EV93 gives a neutral vacancy on the F sublattice (V_F) in hexagonal lanthanum fluoride sulfide (LaSF) in P6₃/mmc (cell size N_atoms = 24) a calculated width of the largest electronic gap close to E_F of 1.912 eV and a calculated E_gap (HOMO-LUMO) of 0.000 eV. When undoped LaSF (P4/nmm) is measured, the band gap is 2.8 eV (optical absorption edge). DFT-PBEsol predicts that O substituting for N (next to 1 Al, 1 Ge and 2 Mg) in MgAl2GeN4 in Pm (1 in 16) has a calculated width of the largest electronic gap close to E_F of 2.090 eV and a calculated E_gap (HOMO-LUMO) of 0.000 eV. DD-r2SCANH gives trigonal nickel perrhenate (NiRe₂O₈) in P3̄m1 a calculated width of the largest electronic gap close to E_F of 5.960 eV, a calculated E_gap (HOMO-LUMO) of 5.960 eV and a maximum site-projected spin moment of 1.794 μ_B. DFT-HSE06 gives a substitutional Ga impurity at the Sn site (Ga_Sn) in rhombohedral SrIn₂SnO₆ in R3 (1/4 substitution) a calculated width of the largest electronic gap close to E_F of 2.240 eV, a calculated E_gap (HOMO-LUMO) of 0.739 eV, a total magnetization of the cell of 1 μ_B and a maximum site-projected spin moment of 0.290 μ_B. DFT (LDA) gives a neutral vacancy on the K sublattice (V_K) in cubic K₃TeH in Pm3̄m (cell size N_atoms = 40) a calculated width of the largest electronic gap close to E_F of 2.941 eV and a calculated E_gap (HOMO-LUMO) of 0.000 eV. DFT-r2SCAN gives Al substituting for Ti in V2Ti2O7 in C2/m (1 in 6) a calculated width of the largest electronic gap close to E_F of 0.243 eV and a calculated E_gap (HOMO-LUMO) of 0.026 eV. DFT-HSE06 predicts that Sb substituting for Se (site 2 of 4) in AgBSe2 in P1 (1 in 16) has a calculated width of the largest electronic gap close to E_F of 1.044 eV, a calculated E_gap (HOMO-LUMO) of 1.044 eV and a total magnetization of the cell of 1 μ_B. DSH predicts that Ge substituting for Si in orthorhombic SiS2 in Ibam (1 in 16) has a calculated width of the largest electronic gap close to E_F of 4.715 eV and a calculated E_gap (HOMO-LUMO) of 4.715 eV. DFT-HSE06 gives a substitutional Al impurity at the Ta site (Al_Ta) in cubic KTO (1/8 substitution) a calculated width of the largest electronic gap close to E_F of 2.865 eV and a calculated E_gap (HOMO-LUMO) of 0.000 eV. Measurements on undoped KTaO3 (perovskite, Pm-3m) find a band gap of 3.5 eV (approximate). DD-RSH-CAM gives a substitutional Sm impurity at the La site (Sm_La) in rhombohedral LaSb₅O₁₂ in R3̄m (1/4 substitution) (remark: doubtful) a calculated width of the largest electronic gap close to E_F of 5.920 eV. rVV10 gives monoclinic Sn₅S₆Se₄ in Cm (remark: doubtful: it relaxed to a cell whose proportions differ from the given one's by over 8%) a calculated width of the largest electronic gap close to E_F of 0.507 eV and a calculated E_gap (HOMO-LUMO) of 0.507 eV. As measured, SnS1.2Se0.8 (alloy, P-3m1) has an optical gap of 1.71 eV (300 K, piezoreflectance). GW (G₀W₀@r2SCAN) predicts that tetragonal AgInGeSe₄ in I4̄ has a calculated width of the largest electronic gap close to E_F of 1.834 eV and a calculated E_gap (HOMO-LUMO) of 1.834 eV. As measured, AgInGeSe4 (tetragonal) has a band gap of 1.58 eV.